Task: estimate the r2SCAN+rVV10 result for La4Sb3N (I-42d).
Answer: formation energy per atom -1.45 eV per atom

Task: estimate the HSE06 result for LiFeO₂ (lithium iron(III) oxide) (Cmc2₁, orthorhombic).
Answer: formation energy per atom -1.89 eV per atom
Experimentally, LiFeO2 (alloy, Fm-3m) has a formation enthalpy of -750.7 kJ/mol (solution calorimetry).

Task: estimate the r2SCAN result for AuHf₂(PO₄)₃ (R3̄c, rhombohedral).
Answer: formation energy per atom -2.68 eV per atom

Q: What does r2SCAN give for Hf₄Zr₁₆O₃₇S (P1, triclinic)?
A: The formation energy per atom is -3.58 eV per atom.

Q: What does r2SCAN give for RuPdSi₂ (P2₁, monoclinic)?
A: The formation energy per atom is -0.55 eV per atom.

Task: estimate the r2SCAN+rVV10 result for MgIn₃Te₄ (I4̄2m, tetragonal).
Answer: formation energy per atom -0.44 eV per atom

Task: estimate the r2SCAN result for MoO₃ (molybdenum trioxide) (P2₁2₁2₁, orthorhombic).
Answer: formation energy per atom -2.06 eV per atom
In experiments on MoO3 (orthorhombic MoO3 type, Pnma), the formation enthalpy is -180.3 kcal/mol (298 K).

Q: What does r2SCAN give for NaU₂Hf₄P₇ (C2/m, monoclinic)?
A: The formation energy per atom is -1.29 eV per atom.

Task: estimate the r2SCAN result for Li₂Y₁₄SnSi₁₅ (Pmm2, orthorhombic).
Answer: formation energy per atom -0.79 eV per atom

Task: estimate the HSEsol result for Rb₈WMo₈Sb₆TeO₄₈ (P1, triclinic).
Answer: formation energy per atom -1.86 eV per atom

Task: estimate the r2SCAN result for Li2CoN (P21/c).
Answer: formation energy per atom -0.37 eV per atom

Task: estimate the r2SCAN result for KPd₄As₂ (R3̄m, rhombohedral).
Answer: formation energy per atom -0.41 eV per atom

Task: estimate the PBEsol result for K3Cu2Au11 (P21/m).
Answer: formation energy per atom -0.13 eV per atom

Task: estimate the r2SCAN+rVV10 result for Li₂PbTeO₆ (P312, trigonal).
Answer: formation energy per atom -1.51 eV per atom

Q: What does HSEsol give for KBaScMoO₆ (F4̄3m, cubic)?
A: The formation energy per atom is -2.77 eV per atom.

Q: What does r2SCAN give for CaOs₂B₂ (Fddd, orthorhombic)?
A: The formation energy per atom is -0.30 eV per atom.

Q: What does HSE06+D3 give for Na2CdSiSe4 (I-4)?
A: The formation energy per atom is -0.88 eV per atom.

Q: What does r2SCAN+rVV10 give for Be2PoTe (P3m1)?
A: The formation energy per atom is -0.28 eV per atom.

Task: estimate the r2SCAN result for HfZrSe (P4/nmm, tetragonal).
Answer: formation energy per atom -0.96 eV per atom

Task: estimate the r2SCAN result for CsKCuPO₄ (P2₁2₁2₁, orthorhombic).
Answer: formation energy per atom -2.02 eV per atom

Task: estimate the r2SCAN result for CrZr₂VN₄ (P6₃/mmc, hexagonal).
Answer: formation energy per atom -1.34 eV per atom

Q: What does r2SCAN give for SrCaW₂O₈ (I4̄, tetragonal)?
A: The formation energy per atom is -2.87 eV per atom.

Q: What does r2SCAN+rVV10 give for NaScZr2S6 (P-31m)?
A: The formation energy per atom is -1.88 eV per atom.

Task: estimate the r2SCAN result for NaNbO₃ (sodium niobate) (P2/c, monoclinic).
Answer: formation energy per atom -2.66 eV per atom
Experimentally, NaNbO3 (orthorhombic perovskite, Pbcm) has a formation enthalpy of -1299 kJ/mol (powder, 298 K, oxide melt solution calorimetry with thermochemical cycle).

Task: estimate the r2SCAN result for LiMgGeSe3 (P-31m).
Answer: formation energy per atom -1.02 eV per atom

Q: What does r2SCAN give for FeOs (Pm-3m)?
A: The formation energy per atom is 0.13 eV per atom.

Task: estimate the r2SCAN result for Zn₄In₆Se₁₃ (I4̄3m, cubic).
Answer: formation energy per atom -0.55 eV per atom

Q: What does r2SCAN give for Ti4PdZnGa10 (Immm)?
A: The formation energy per atom is -0.47 eV per atom.

Task: estimate the r2SCAN result for Sr2ZnTeO6 (P21/c).
Answer: formation energy per atom -2.23 eV per atom

Task: estimate the r2SCAN result for Ta10As3Se2 (Cmme).
Answer: formation energy per atom -0.47 eV per atom

Task: estimate the r2SCAN+rVV10 result for LiIrBe₂ (Fm3̄m, cubic).
Answer: formation energy per atom -0.36 eV per atom

Task: estimate the r2SCAN result for FeSi-type rhenium monosilicide.
Answer: formation energy per atom -0.29 eV per atom
Experiment gives ReSi (P213) a formation enthalpy of -52.7 kJ/mol (cubic, 298 K, uncertainty 20.9 kJ/mol).